Computed values

Calculations on NaUO₄ (space group R3̄m) with PBEsol yield a volume of 13.3 Å³/atom. As measured, it has a volume of 13.28 Å³/atom (diffraction).